Computed values

La3Ni4Si4 (#71), compare: mixture
functional: DFT-PBEsol
volume in PBEsol: 17.92 Å³ per atom
formation energy in PBEsol: -0.774 eV per atom

hexagonal WC (#187), compare: elements
functional: DFT-PBEsol
volume in PBEsol: 10.29 Å³ per atom
formation energy in PBEsol: -0.236 eV per atom
experimental value: volume 10.38 Å³/atom (diffraction), formation enthalpy -41 kJ/mol (simple hexagonal metal sublattice, 298 K)